Measurements on C2H2N4O3 (P21/c) find a volume of 10.20 Å³/atom (100 K, diffraction). At the r2SCAN+rVV10 level, C2H2N4O3 (P21/c) shows a volume of 9.8 Å³/atom.
At the r²SCAN level, AgAu2Al2 (P-1) shows a volume of 16.9 Å³/atom.